First-principles data

Compound	Space group	System	Functional	Remark	Result	experimental value
HfSnGe2Si2N8	P1	V_Ge^0 defect (site 1 of 2), 28-atom supercell	PBEsol	-	net magnetic moment of the simulation cell (spin only) 2 Bohr magnetons; maximum atom-resolved spin moment 0.386 Bohr magnetons	-
coloradoite (HgTe)	-	-	LDA	-	volume 33.9 Å^3/atom	volume 34.01 Å³/atom (diffraction)
Hf3CN2	P-3m1	(10-10) slab, d_slab = 5.5 Å	PBE	-	DOS within ~0.2 eV of E_F 0.492 states/eV per atom	-
N-phase NaNbO3	-	(11-20) slab, d_slab = 8.1 Å	PBEsol	-	electron affinity (EA) 4.16 eV	-
Al3As2P	P3m1	-	HSE06	-	calculated maximum bandgap in the neighbourhood of the Fermi energy 2.088 eV; calculated energy separation between the highest filled and lowest empty states 2.088 eV	-
In2Ga4PSb4As	Pm	-	PBE	-	volume 29.2 Å^3/atom	-
orthorhombic tridymite (SiO2)	C222_1	-	PBEsol	-	ΔH_f -2.88 eV atom⁻¹	SiO2 (alpha quartz, P3121): formation enthalpy -910.94 kJ/mol, or -3.1471 eV/atom
Hf2SnSO5	-	sheet	RPBE	doubtful	ionization potential (IP) 5.56 eV	-
PdSe2	Pa-3	Se_Pd^0 defect, 24-site supercell, μ_Pd at the Pd-rich limit	PBE	-	defect formation enthalpy ΔH_f 2.36 eV	-
SnSi3S4Se4	P1	-	r2SCAN	doubtful: it includes the strain energy of another functional's geometry	SiSSe–SnSSe mixing energy (P1 endmembers as reference) -4.733 meV per atom	-
Mg2CdZnO4	P4/mmm	-	HSE06	-	calculated bandgap 1.84 eV	-
K10Au2As3P	P3m1	-	PBEsol	doubtful	directionally averaged hole effective mass (harmonic mean) 2.483 mₑ	-